[PBE] AlVS4 (Cmmm) (remark: doubtful): mean density of states in a window of roughly ±0.2 eV centred on E_F = 0.363 states/eV per atom
[r2SCAN] HfTaMoC3 (C2/c) (remark: doubtful: it includes the strain energy of another functional's geometry): ΔE_f = -0.62 eV per atom
[PET-OMAD-S (machine-learned potential)] hexagonal Ga3NO3 (P63/m, #176), +1% biaxial strain in (0001), no Poisson relaxation: strain energy per atom = 2.615 meV per atom, average in-plane stress (tensile positive) = 3.162 GPa
[PBEsol+D3] rhombohedral Cd3ZnS3Se (R3m, #160), (10-10) in-plane biaxial strain of +0.8%: mean atomic volume = 23.3 Å³ per atom
[PBE] rock-salt LaS (Fm-3m), +2% biaxial strain in the (001) plane, other dimensions held: average nearest-neighbor distance = 2.939 angstrom, shortest La–X distance (X in the first shell) = 2.939 angstrom, longest center-to-vertex distance in the La coordination polyhedron = 2.998 angstrom
[vdW-DF-cx] orthorhombic CrFePtPd (Pmm2, #25): mean density of states in a window of roughly ±0.4 eV centred on E_F = 0.940 states/eV per atom, maximum local spin moment = 2.874 μ_B
[PBE0] wurtzite AlN (P63mc, #186): computed minimum vertical band gap = 6.274 eV; vs observed: band gap 6.28 eV
[GFN1-xTB (tight binding)] trigonal In2PAs (P3m1, #156): elastic constant C44 = 15.04 GPa, ν_VRH = 0.353, estimated Vickers hardness (empirical correlation) = 2.972 GPa, longitudinal sound speed in the polycrystalline material = 4.118 km s⁻¹, shear sound speed (polycrystalline) = 1.962 km s⁻¹, Θ_D (elastic) = 218.4 K
[r2SCAN] monoclinic Sn6S5Se (P2/m, #10): ΔE_f = -0.39 eV per atom
[PBE] PdNiSi2 (P21/m), +1.5% biaxial strain in the (001) plane, other dimensions held: computed band gap = 0.00 eV
[PBEsol] tetragonal Ti2Ga2SnGe (P4mm, #99), (001) in-plane biaxial strain of -1.2%: computed band gap = 0.00 eV
[PBE] ZrSiC2 (R3m), +1.5% biaxial strain in the (0001) plane: strain energy per atom = 5.516 meV per atom, average in-plane stress (tensile positive) = 4.318 GPa
[r2SCAN] trigonal Ge2SbInTe5 (P3m1, #156), (0001) in-plane biaxial strain of +1.2%: mean density of states in a window of roughly ±0.4 eV centred on E_F = 0.227 states/eV per atom
[TPSS] orthorhombic Pd5NiGe3 (Amm2, #38), (001) in-plane biaxial strain of -1.6%: mean atomic volume = 14.3 Å³ per atom
[PW91] tetragonal KMgAs (P4/nmm, #129), (100) in-plane biaxial strain of +1.5%: strain energy per atom = 2.341 meV per atom, average in-plane stress (tensile positive) = 0.887 GPa
[PBEsol] cubic NaMnH3 (Pm-3m, #221) (remark: not the ground state): bulk modulus B = 51 GPa
[HSE06@PBE] orthorhombic BiPO4 (Cmcm, #63): computed band gap = 5.16 eV; vs observed: BiPO4 (P21/c): band gap 3.87 eV (powder, diffuse reflectance)
[PET-OMat-S (machine-learned potential)] half-Heusler NiMnSb (F-43m): lowest q = 0 optical phonon frequency ν_opt (minus sign if imaginary) = 177.2 cm^-1
[PBE] BaSrTi2O6 (P4mm) (remark: doubtful: it includes the strain energy of another functional's geometry): ΔE_f = -3.08 eV per atom
[PET-OMat-S (machine-learned potential)] trigonal CrMoN2 (P-3m1, #164): elastic constant C44 = 246.3 GPa
[r2SCAN] cubic AlLaO3 (Pm-3m, #221), under uniaxial strain of +3% in the [110] direction: mean atomic volume = 11.1 Å³ per atom; vs observed: unstrained AlLaO3 (Pm-3m): volume 11.11 Å³/atom (diffraction)
[r2SCAN] InGaSe2 (I222), +1.5% biaxial strain in the (001) plane, other dimensions held: computed band gap = 0.33 eV
[PBEsol] AlB2-type NbB2 (remark: without LO-TO splitting): maximum zone-center phonon frequency (no LO-TO splitting) = 809 cm^-1
[rev-vdW-DF2] tetragonal FeSe (P4/nmm, #129), (001) in-plane biaxial strain of -1% (remark: doubtful): mean density of states in a window of roughly ±0.2 eV centred on E_F = 0.775 states/eV per atom, average Fermi velocity = 2.451 10⁵ m/s, strain energy per atom = 1.868 meV per atom, average in-plane stress (tensile positive) = -1.530 GPa